Calculated properties

Crystal  Symmetry  System  Theory  Remark  Result  lab value
alpha-yttrium dicarbide  -  -  HISS  -  volume 13.8 Å^3/atom  volume 13.95 Å³/atom (diffraction)
ScAgSSe  Cm  -1% biaxial strain in the (010) plane  MACE-MPA-0 (machine-learned potential)  -  volume 20.9 Å^3/atom  -
CaCu2SiTe4  I-42m  -  HLE16  -  hole conductivity effective mass (directional harmonic mean) 0.891 m_0  -
beta-lead dioxide  -  +2.4% biaxial strain in the (100) plane  r2SCAN  doubtful: the gap is so narrow that the bands may be crossed or inverted  computed smallest valence-to-conduction band gap at the same k-point 0.152 eV  -
ordered ScTe<sub>0.5</sub>Se<sub>0.5</sub>  P-6m2  +4.5% uniaxial strain along [0001]  HSEsol  -  computed VBM–CBM gap 0.00 eV  -
LaGa<sub>2</sub>Si<sub>2</sub>  P-3m1  -  HSE06  -  computed VBM–CBM gap 0.00 eV  -
ordered LiIn<sub>0.5</sub>Ga<sub>0.5</sub>Se<sub>2</sub>  I-4  at 1.5 GPa  r2SCAN  -  volume change -3.695 %  -
alpha-PbO2-type germanium dioxide  -  -  PBEsol  -  volume 9.2 Å^3/atom  GeO2 (P42/mnm): volume 9.26 Å³/atom (diffraction)
Co2TiSi2  I4/mmm  -  HSE06  -  enthalpy of formation -0.46 eV per atom  -
ZrWO4  Cmmm  -  RPA@r2SCAN  -  enthalpy of formation -2.58 eV per atom  -
ordered Ba<sub>0.5</sub>Ca<sub>0.5</sub>Sr<sub>2</sub>InO  I4/mmm  -  PBEsol  -  density of electronic states g(E) within roughly 0.4 eV on either side of the Fermi level 0.643 states/eV per atom; VRH shear modulus G 23.79 GPa; E<sub>Hill</sub> 60.10 GPa; highest Γ-point phonon frequency of the simulation cell 302.2 1/cm; Poisson's ratio (Voigt–Reuss–Hill average) 0.263; longitudinal wave velocity of the polycrystalline aggregate 3.906 km/s  -
Ca<sub>2</sub>RhNiZn  Imm2  -  PBEsol  -  enthalpy of formation -0.34 eV per atom  -
Ba<sub>2</sub>Cu  I4/mmm  -  rev-vdW-DF2  without LO-TO splitting  top zone-centre optical mode 98 1/cm  -
Ga<sub>3</sub>BAsBi<sub>3</sub>  Cm  -  HSE06  -  enthalpy of formation 0.11 eV per atom  -
NaBi<sub>2</sub>TaO<sub>6</sub>  R3  -  PBEsol  -  enthalpy of formation -1.94 eV per atom  -
MgAl2F8  C2/m  -  rVV10  -  enthalpy of formation -3.59 eV per atom  -
BeMg<sub>3</sub>Se<sub>2</sub>Te<sub>2</sub>  Pmm2  -  r2SCAN  -  lowest ω<sub>opt</sub>(Γ) (< 0 if imaginary) 43.54 1/cm  -
ordered Sc<sub>0.25</sub>In<sub>0.5</sub>Al<sub>0.25</sub>N  Cmmm  -  OFR2  -  volume 11.3 Å^3/atom  -
VMnAl<sub>2</sub>  F-43m  -2% uniaxial strain along [110]  r2SCAN  -  volume 12.6 Å^3/atom  -
TaMo<sub>3</sub>Se<sub>7</sub>Te  P3m1  at 4.5 GPa  HSE06+D3(BJ)  -  volume 18.6 Å^3/atom  -
HgSnAs<sub>2</sub>  I-42d  -  HSE06  -  enthalpy of formation -0.08 eV per atom  -
silicon monosulfide  Cmc2<sub>1</sub>  -  HSE06+D3(BJ)  -  computed VBM–CBM gap 0.66 eV  -
niobium diphosphide  C2/m  +0.5% biaxial strain in the (001) plane  HSEsol  doubtful: the cell isn't fully relaxed  strain energy 1.031 meV per atom; mean in-plane stress (negative in compression) 2.016 GPa  -
ordered Rb<sub>1.25</sub>Li<sub>0.75</sub>O  P-43m  -  WC  doubtful: it includes the strain energy of another functional's geometry  enthalpy of formation -0.91 eV per atom  -